First-principles data

Calculations on MgMn2Sb2 [P-3m1] with r2SCAN, averaged at 300 K yield an average effective mass of holes of 0.80 m0.
With r2SCAN meta-GGA, we obtain for Mg2RhH6 [I4/m] a magnetic moment of 0.00 μB/atom.
Calculations on LiGeBr3 [R-3] with GGA-PBEsol yield a theoretical density of 4.10 g/cm³.
With GGA-PBEsol, we obtain for LiUO2(BO3) [P1] an ε(0) of 11.2.
Calculations on Na2LuScO4 [R-3m] (temperature: 300) with Boltzmann equation in PET-MAD (on a structure that the potential relaxed and DFT didn't) yield a Λ50 at room temperature (phonon BTE, MLIP) of 17.8 nm.
Calculations on Mn2TlAsSe [I4mm] with r2SCAN+rVV10 yield a V/N of 23.5 Å³ per atom.
With r2SCAN meta-GGA, we obtain for MoMnPt2 [P4/mmm] a highest magnetic moment on any atom of 4.01 μB, a μ_0M_s of 0.00 T, an unsigned degree of spin polarisation at EF of 0.0 % and an energy by which FM order is favored over the best competing order of -77 meV per magnetic atom.
With HSE06 hybrid DFT, we obtain for MnWN2 [R3m] a calculated band gap Eg of 1.33 eV.
With r2SCAN+U, we obtain for ferric oxide [Pna2_1] a Γ-point spin-phonon shift of 54 cm^-1 and a wavenumber of the softest optical mode at Γ across the two spin configurations of 72 cm^-1.
Calculations on Ti3GeC2 [P6_3/mmc] with anisotropic Eliashberg theory in r2SCAN yield an anisotropic Eliashberg Tc (r2SCAN) of 0.0 K.
Calculations on BaGeH [Cmcm] with r2SCAN meta-GGA yield a formation energy of -0.58 eV/atom.
When UO3 (Pm-3m) is measured, the volume is 17.82 Å³/atom (diffraction). Calculations on uranium trioxide [Cmcm] with r2SCAN+rVV10 yield a V/N of 14.3 Å³ per atom.
Calculations on rubidium tin trichloride [P2_1/m] with r2SCAN+rVV10 yield a magnetic moment of 0.00 μB/atom.
With r2SCAN meta-GGA, we obtain for MgBeIn2Te5 [P1] a V/N of 33.0 Å³ per atom.
Calculations on potassium tetrafluorobromate [I4/mcm] with r2SCAN meta-GGA yield a Fröhlich coupling constant for electrons of 5.95, a Fröhlich polaron coupling constant αh of valence-band holes of 32.17, a mean LO-phonon energy ELO of 40 meV, a clamped-ion dielectric constant ε∞ for polaron modeling of 2.26 and a zero-frequency permittivity ε(0) used in polaron modelling of 5.6.
With HSE06 hybrid DFT, we obtain for lead fluorobromide [Pnma] a calculated band gap Eg of 4.27 eV.
With GGA-PBE, we obtain for CaTaP2 [P6_3/mmc] a magnetic moment of 0.00 μB/atom.
With HSE06 hybrid DFT, we obtain for Rb2AgAsCl6 [Fm-3m] a calculated Eg^dir of 3.27 eV, a theoretical density of 3.35 g/cm³ and an E_hull (compound itself excluded from the hull) of 18 meV/atom.
Experiment gives K2SeBr6 (Fm-3m) a volume of 30.91 Å³/atom (diffraction). With r2SCAN meta-GGA, we obtain for potassium hexabromoselenate [Fm-3m] a V/N of 32.2 Å³ per atom.
With r2SCAN meta-GGA, we obtain for breithauptite (nickel antimonide) an intrinsic resistivity at 300 K of 8.3 μΩ·cm.
With r2SCAN meta-GGA, we obtain for RaBaCu4As4 [P4/nmm] a magnetic moment of 0.00 μB/atom.
Calculations on rock-salt AgCl [Fm-3m] with r2SCAN, averaged at 300 K yield an average effective mass of holes of 0.85 m0.
Calculations on LaScN2 [R-3m] with r2SCAN+rVV10 yield a formation energy of -1.73 eV/atom.
With r2SCAN meta-GGA, we obtain for Ti2W4Tc [I4/mmm] an intrinsic resistivity at 300 K of 9.9 μΩ·cm.
Experimentally, InTeI (P21/c) has a volume of 38.96 Å³/atom (diffraction). Calculations on InTeI [P2_1/c] with optB86b-vdW yield a V/N of 38.7 Å³ per atom.
Calculations on CaHgSn2O6 [Pmn2_1] with HSE06 with spin-orbit coupling yield a calculated band gap Eg of 2.37 eV.
With r2SCAN+rVV10, we obtain for Y3Os8B6 [Fmmm] a V/N of 13.5 Å³ per atom.
With r2SCAN meta-GGA, we obtain for Sb4O5 [Imm2] a formation energy of -1.27 eV/atom.
With phonons alone in PBEsol, at 300 K, we obtain for AlB2-type titanium diboride [P6/mmm] an electronic mean free path ℓ at room temperature of 41.3 nm.
Calculations on CaIn2 [P6_3/mmc] with r2SCAN+rVV10 yield a formation energy of -0.60 eV/atom.
With r2SCAN+rVV10, we obtain for Ca3InN [Pm-3m] a V/N of 23.6 Å³ per atom.
In experiments on HgGa2S4 (I-4), the band gap is 2.84 eV (300 K, same data interpreted as direct gap, unpolarized, optical measurements). Calculations on defect chalcopyrite mercury thiogallate with an optimally tuned hybrid with spin-orbit coupling yield a calculated band gap Eg of 2.99 eV.